Simulation summary

Task: estimate the DFT (LDA) result for AlB2Sb3 (Fmm2).
Answer: V/N 23.9 Å³ per atom

Q: What does DFT-PBEsol give for LaFe4P12 (Im-3) (-0.5% biaxial strain in the (001) plane)?
A: The V/N is 13.5 Å³ per atom.
In the lab, unstrained LaFe4P12 (Im-3) shows a volume of 14.13 Å³/atom (diffraction).

Task: estimate the DFT-PBE result for ordered GaP$_{0.5}$Sb$_{0.5}$ (F$\bar{4}$3m, #216).
Answer: V/N 25.3 Å³ per atom

Q: What does DFT-r2SCAN give for tetragonal BaTiO3 (P4mm)?
A: The V/N is 12.9 Å³ per atom.
In experiments on it, the volume is 12.85 Å³/atom (diffraction).